Calculated properties

monoclinic Cu2HfSe3 (P21/m), isolated sheet, 2L by HISS+SOC -> conduction band minimum below the vacuum level 4.2 eV
orthorhombic Ru3CoNi2Al6 (Amm2), Pd_{Ru} defect (next to 8 Al, 2 Co, 1 Ni and 3 Ru), 1/6 substitution by r²SCAN+SOC -> DOS within ~0.4 eV of EF 0.347 states/eV per atom
EuH2 (Pnma), (001) surface, 3.5 Å film by PBEsol -> magnetization M 2.3 μB/atom
monoclinic AuAlS2(001) surface (C2/c), slab thickness = 8.8 Å by r²SCAN+SOC -> ionization potential 5.8 eV
Mo2NiPd11Zn2 (I4/mmm) by r2SCAN -> density ρ 11.12 g/cc, nearest-neighbor distance averaged over all atoms 2.693 Å, lattice parameter a 5.463 Å, cell parameter along the c axis 15.53 Å, Pd–neighbour distance averaged over the 12 closest atoms 2.740 Å, Ni–neighbour distance averaged over the 12 closest atoms 2.694 Å
tetragonal Ba2Bi(100) surface (I4/mmm), slab thickness = 10.4 Å by LDA -> DOS within ~0.2 eV of EF 0.471 states/eV per atom
rock salt hafnium mononitride (Fm-3m) by HISS -> V/N 11 Å^3/atom [experiment: volume = 11.53 Å³/atom (diffraction)]
TaCo2B4 (Immm) by PET-OMat-S (machine-learned potential) -> V/N 9 Å^3/atom
Sr2CoO2Br2 (I4/mmm), P substituting for O, 1 in 10 by rVV10 (remark: doubtful: two programs disagree under rVV10) -> DOS within ~0.4 eV of EF 0.322 states/eV per atom
Mg2SiO4 (Fd-3m), As substituting for Si, 1 in 8 by CAM-B3LYP -> calculated HOMO-LUMO gap 4.670 eV, M_tot per cell 1 Bohr magnetons, maximum local spin moment 0.174 Bohr magnetons
orthorhombic MgTi5Ni6 (Immm) by TM -> DOS within ~0.4 eV of EF 1.029 states/eV per atom
tetragonal MgHf3Pd4 (P4/mmm), v_{Hf}^{0} defect (site 1 of 3), supercell of 32 atoms by PBEsol -> DOS within ~0.4 eV of EF 0.693 states/eV per atom